Calculated properties

- alumina (Al2O3) [R3m], -1% biaxial strain parallel to (0001): PBE directional harmonic mean hole mass ⟨1/m_h*⟩⁻¹ 0.782 m_e, energy relative to the unstrained structure 3.290 meV per atom, avg. in-plane stress (+ = tension) -5.659 GPa
- Cd1 Co3 N1 [Pm-3m], ferromagnetic: r²SCAN (remark: doubtful: it includes the strain energy of another functional's geometry) formation energy 0.04 eV/atom
- Ga2PAs [Pmn21], +2% biaxial strain in the (001) plane: HSE06@PBE calculated energy gap 1.66 eV [observed: unstrained GaP0.5As0.5 (alloy, F-43m): band gap 2.05 eV]
- As2 Ni1 O6 [P-31m], -1% biaxial strain parallel to (0001): PW91 magnetic moment 0.22 Bohr magnetons per atom
- Al1 In1 O3 [C2/m]: HSE06@PBE calculated energy gap 4.27 eV
- Pd1 Pt1 S2 Se2, nanosheet, +1.6% equibiaxial in-plane strain: HSE06 calculated direct band gap 2.252 eV
- Bi1 Sb3 Se2 Te4, nanosheet, -0.5% equibiaxial in-plane strain: PET-MAD-S 1.6+D3(BJ) (machine-learned potential) energy relative to the unstrained structure 0.371 meV per atom, mean in-plane stress (σ_xx + σ_yy)/2 (negative in compression) -0.377 N/m
- C2 In2 Ti3 Zr3 [P-4m2]: PBE lattice parameter a 4.425 Å, c 8.814 Å, density ρ 6.457 g/cm³, mean nearest-neighbor separation 2.369 Å, distance from zirconium to the closest atom in its first coordination shell 2.212 Å, maximum first-shell Zr–neighbour separation r_max 2.281 Å
- C2 Mo1 Si1 [P3m1]: r²SCAN density of states within about 0.4 eV of the Fermi energy 0.405 states/eV per atom
- Co4 Li1 Sc1 Se8 [F-43m]: r²SCAN directional harmonic mean hole mass ⟨1/m_h*⟩⁻¹ 2.173 m_e, VRH shear modulus G 29.50 GPa, E_VRH 78.60 GPa, elastic modulus C11 105.8 GPa, elastic modulus C12 64.29 GPa
- Li3Cd [Fm-3m]: vdW-DF2 elastic modulus C44 22.84 GPa, isotropic Poisson ratio (VRH) 0.366
- Zr2SnHfO8 [I-42m]: r²SCAN (remark: doubtful: the cell is unstable against strain in DFT) elastic modulus C11 441.8 GPa, elastic modulus C12 139.7 GPa, elastic modulus C13 89.00 GPa, elastic modulus C33 306.6 GPa, elastic modulus C44 31.88 GPa
- LuAlZr2O7 [Imma]: PBEsol formation energy -3.04 eV/atom
- CdIn2SiO4 [P-3m1]: PBE+D3(BJ) formation energy -1.11 eV/atom
- Co1 Ge1 Ir1 [P63/mmc], at 6 GPa: PBEsol relative change in volume ΔV/V_0 -2.145 %
- Co1 P1 Se3 [R-3]: r2SCAN+rVV10 density of states within about 0.2 eV of the Fermi energy 0.362 states/eV per atom
- NaBaZrTaO6 [F-43m]: LDA calculated direct band gap 2.636 eV
- Mg2SnSiO6 [R3]: PBE+D3(BJ) (remark: without LO-TO splitting) highest Γ-point phonon frequency 693 cm⁻¹
- MnZnSe2 [C2/m]: PBEsol largest atomic spin magnetic moment 4.001 μ_B
- GaP [R-3m], +2.4% biaxial strain in the (0001) plane: HSE06@PBE calculated energy gap 1.57 eV [observed: unstrained GaP (cubic, F-43m): band gap 2.26 eV (300 K)]
- RbO4I [F-43m], at 6 GPa: PBE0 calculated energy gap 4.19 eV
- rock-salt lead telluride, -1.5% biaxial strain parallel to (110): PBE (remark: without LO-TO splitting) highest Γ-point phonon frequency 48 cm⁻¹ [observed: unstrained PbTe (Fm-3m): highest zone-centre phonon 31.69 cm⁻¹ (300 K, zone-centre TO phonon)]
- FePtPdNi [Pmmm], -1% uniaxial strain along [010]: MACE-MPA-0 (machine-learned potential) cell volume per atom 13.7 Å³/atom
- yttrium borate (YBO3) [R-3c]: PBE density ρ 5.772 g/cm³, mean nearest-neighbor separation 1.861 Å, lattice parameter a 4.955 Å, c 11.99 Å, B-site bond length averaged over the 6 nearest neighbours 1.755 Å
- Cl1 Hg2 I1 [I4mm]: HSE06@PBE calculated energy gap 2.51 eV
- Ga4NP2As [Amm2], at 8 GPa: PET-OMAD-S (machine-learned potential) cell volume per atom 16.9 Å³/atom
- Hg3 S5 Se1 Zn3 [P3m1], -1% biaxial strain parallel to (0001): LAK calculated direct band gap 0.225 eV
- B2 TiRh [Pm-3m]: PBEsol cell volume per atom 14.5 Å³/atom [observed: TiRh (P4/mmm): volume 14.60 Å³/atom (diffraction)]
- zinc-blende indium phosphide [F-43m], +2% (001) biaxial strain, out-of-plane dimension fixed: LDA calculated energy gap 0.37 eV [observed: unstrained InP (F-43m): band gap 1.35 eV (300 K)]
- InAsO4 [P3121], +1.6% biaxial strain in the (0001) plane: CHGNet 0.3.0+D3(BJ) (machine-learned potential) energy relative to the unstrained structure 1.496 meV per atom, avg. in-plane stress (+ = tension) 0.667 GPa
- Bi2SbSe3 [P3m1], +2% biaxial strain in the (0001) plane: PBE+D3(BJ) out-of-plane strain normal to (0001) -2.270 %
- Cd1 H6 K1 Lu1 [P3m1]: SevenNet-0 (machine-learned potential) (remark: doubtful: it relaxed to a cell whose proportions differ from the given one's by over 8%) cell volume per atom 12.2 Å³/atom